1. WZrS<sub>4</sub> (tungsten zirconium sulfide) (I-4, tetragonal): DFT (PBE) lattice parameter a 5.569 Å, c-axis lattice parameter 10.44 Å, ρ 4.136 g/cm3, mean NN distance 2.294 Å
2. NaFeO<sub>2</sub> (sodium iron oxide) (C2/m, monoclinic), +2% biaxial strain in the (001) plane: DFT (PBEsol) lattice parameter a 5.436 Å, c-axis lattice parameter 5.548 Å, ρ 4.306 g/cm3, out-of-plane strain normal to (001) -1.188 %; vs experimental value: unstrained NaFeO2 (phase not stated): density = 4.05 g/cm³
3. SiGe<sub>5</sub>N<sub>8</sub> (Pm, monoclinic), -2.4% biaxial strain in the (001) plane: DFT (PBEsol) lattice parameter a 7.815 Å, lattice constant b 2.994 Å, c-axis lattice parameter 8.096 Å, ρ 5.034 g/cm3, mean NN distance 1.799 Å, shortest Si nearest-neighbour distance 1.741 Å
4. intermetallic Fe<sub>2</sub>CoNi (I-4m2, tetragonal), +2.4% uniaxial strain along [110]: DFT (PBEsol) lattice parameter a 3.512 Å, c-axis lattice parameter 7.076 Å, ρ 8.726 g/cm3, mean NN distance 2.457 Å, shortest Co nearest-neighbour distance 2.457 Å, maximum distance from Co to its first-shell neighbors 2.510 Å
5. Pt<sub>2</sub>GeSi (Pmc2<sub>1</sub>, orthorhombic), +0.75% biaxial strain in the (001) plane: DFT (PBE) lattice parameter a 3.715 Å, lattice constant b 6.160 Å, c-axis lattice parameter 5.696 Å, ρ 12.51 g/cm3, mean NN distance 2.455 Å, shortest Pt nearest-neighbour distance 2.408 Å
6. nitratine (NaNO3) (R-3c), +1% uniaxial strain along [11-20]: r2SCAN meta-GGA lattice parameter a 5.065 Å, c-axis lattice parameter 16.19 Å, ρ 2.338 g/cm3, mean NN distance 1.480 Å, shortest Na nearest-neighbour distance 2.365 Å, maximum distance from Na to its first-shell neighbors 2.375 Å; vs experimental value: unstrained NaNO3 (R-3c): density = 2.26 g/cm³ (293 to 298 K); unstrained NaNO3 (calcite type (NaNO3 structure), hexagonal cell, R-3c): a = 5.071, c = 16.818 Å (296 K)
7. orthorhombic BaTiO<sub>3</sub>, +2.4% biaxial strain in the (001) plane: DFT-LDA lattice parameter a 4.017 Å, lattice constant b 5.722 Å, c-axis lattice parameter 5.533 Å, ρ 6.089 g/cm3, mean NN distance 2.061 Å, shortest Ti nearest-neighbour distance 1.864 Å; vs experimental value: BaTiO3 (Amm2): a = 3.99, b = 5.669, c = 5.682 Å (diffraction, on the paper's own axes); unstrained BaTiO3 (perovskite, P4mm): density = 6 g/cm³ (approximate)
8. LaYPt<sub>4</sub>Si<sub>4</sub> (lanthanum yttrium platinum silicide) (Cmmm, orthorhombic), -0.5% uniaxial strain along [100]: r2SCAN meta-GGA lattice parameter a 6.023 Å, lattice constant b 9.952 Å, c-axis lattice parameter 6.064 Å, ρ 10.24 g/cm3, mean NN distance 2.583 Å, shortest Pt nearest-neighbour distance 2.404 Å
9. La<sub>2</sub>NiGeO<sub>6</sub> (R-3, rhombohedral): PBE+U lattice parameter a 5.591 Å, c-axis lattice parameter 13.36 Å
10. Nb<sub>2</sub>WTiO<sub>8</sub> (niobium tungsten titanium oxide) (Pm, monoclinic): DFT (PBE) lattice parameter a 4.881 Å, lattice constant b 2.899 Å, c-axis lattice parameter 9.771 Å, ρ 6.552 g/cm3, mean NN distance 1.998 Å, lattice angle β of the conventional cell 90.94 degrees
11. Sm<sub>2</sub>Co<sub>2</sub>Ge (samarium cobalt germanide) (Fdd2, orthorhombic): DFT (PBE) lattice parameter a 9.699 Å, lattice constant b 14.76 Å, c-axis lattice parameter 5.349 Å
12. intermetallic GdNi<sub>5</sub> (P6/mmm, hexagonal), +3% uniaxial strain along [11-20]: DFT (PBEsol) lattice parameter a 4.822 Å, c-axis lattice parameter 3.876 Å, ρ 9.402 g/cm3, mean NN distance 2.449 Å, shortest Ni nearest-neighbour distance 2.372 Å, maximum distance from Ni to its first-shell neighbors 2.485 Å; vs experimental value: unstrained GdNi5 (CaCu5 type, P6/mmm): density = 9.07 g/cm³ (X-ray density from lattice constants); unstrained GdNi5 (P6/mmm): a = 4.912, c = 3.965 Å (X-ray diffraction)
13. inverse Heusler Mn<sub>2</sub>CoGe (F-43m, cubic): DFT (PBEsol) (remark: doubtful) lattice parameter a 5.648 Å, ρ 8.900 g/cm3, mean NN distance 2.446 Å, shortest Co nearest-neighbour distance 2.446 Å, maximum distance from Co to its first-shell neighbors 2.446 Å; vs experimental value: a = 5.8 Å (polycrystal, powder XRD)
14. PdPtSi<sub>2</sub> (palladium platinum silicide) (P2<sub>1</sub>/m, monoclinic), -1% uniaxial strain along [010]: DFT (PBEsol) lattice parameter a 5.563 Å, lattice constant b 3.519 Å, c-axis lattice parameter 6.005 Å, ρ 10.11 g/cm3, mean NN distance 2.427 Å, shortest Pt nearest-neighbour distance 2.432 Å
15. KLiH2S2 (P-4m2), at 12 GPa: DFT (PBEsol) lattice parameter a 4.925 Å, c-axis lattice parameter 3.306 Å, ρ 2.322 g/cm3, mean NN distance 1.757 Å, shortest K nearest-neighbour distance 2.559 Å, maximum distance from K to its first-shell neighbors 2.765 Å
16. SnWO<sub>5</sub> (tin tungsten oxide) (Pmn2<sub>1</sub>, orthorhombic), -1.5% biaxial strain in the (010) plane: r2SCAN meta-GGA lattice parameter a 3.745 Å, lattice constant b 3.892 Å, c-axis lattice parameter 13.18 Å, ρ 6.615 g/cm3, mean NN distance 1.874 Å, shortest Sn nearest-neighbour distance 1.942 Å
17. Cs2HgF4 (I4/mmm), at 2 GPa: DFT (PBEsol) lattice parameter a 4.558 Å, c-axis lattice parameter 14.15 Å, ρ 6.127 g/cm3, mean NN distance 2.414 Å; vs experimental value: Cs2HgF4 (I4/mmm) at ambient pressure: a = 4.625 Å (single crystal, single-crystal diffraction)
18. In<sub>7</sub>PAs<sub>3</sub>Sb<sub>3</sub> (Imm2, orthorhombic), -2% biaxial strain in the (001) plane: DFT (PBE) lattice parameter a 4.406 Å, lattice constant b 4.406 Å, c-axis lattice parameter 45.25 Å, ρ 5.386 g/cm3, mean NN distance 2.702 Å, shortest As nearest-neighbour distance 2.684 Å
19. In<sub>3</sub>GaAl<sub>2</sub>N<sub>6</sub> (indium gallium aluminum nitride) (P3m1, trigonal), +2.4% biaxial strain in the (11-20) plane: DFT (PBEsol) lattice parameter a 3.371 Å, c-axis lattice parameter 16.78 Å, ρ 5.669 g/cm3, mean NN distance 1.998 Å, shortest Ga nearest-neighbour distance 1.949 Å, maximum distance from Ga to its first-shell neighbors 2.051 Å
20. YIn<sub>2</sub>Cu<sub>3</sub>O<sub>6</sub> (yttrium indium copper oxide) (C2/m, monoclinic), +1.2% uniaxial strain along [001]: DFT (PBEsol) lattice parameter a 5.847 Å, lattice constant b 10.10 Å, c-axis lattice parameter 6.137 Å, ρ 5.900 g/cm3, mean NN distance 1.921 Å, shortest In nearest-neighbour distance 2.194 Å
21. intermetallic PdCoGaAl (P4mm, tetragonal): DFT (PBEsol) lattice parameter a 2.881 Å, c-axis lattice parameter 6.165 Å, ρ 8.507 g/cm3, mean NN distance 2.506 Å, shortest Ga nearest-neighbour distance 2.461 Å, maximum distance from Ga to its first-shell neighbors 2.881 Å
22. intermetallic AuAgHg<sub>2</sub> (Pmm2, orthorhombic), -2.25% biaxial strain in the (001) plane: DFT (PBEsol) lattice parameter a 2.989 Å, lattice constant b 4.635 Å, c-axis lattice parameter 5.379 Å, ρ 15.73 g/cm3, mean NN distance 2.895 Å, shortest Ag nearest-neighbour distance 2.890 Å
23. intermetallic MgHfHg<sub>6</sub> (P-6m2, hexagonal), -2.25% uniaxial strain along [0001]: r2SCAN meta-GGA lattice parameter a 6.491 Å, c-axis lattice parameter 4.700 Å, ρ 13.62 g/cm3, mean NN distance 2.976 Å, shortest Hg nearest-neighbour distance 2.972 Å, maximum distance from Hg to its first-shell neighbors 3.340 Å
24. intermetallic Y<sub>2</sub>Ag<sub>2</sub>MgSn (P3m1, trigonal): DFT (PBE) lattice parameter a 4.755 Å, c-axis lattice parameter 7.411 Å, ρ 6.141 g/cm3, mean NN distance 2.907 Å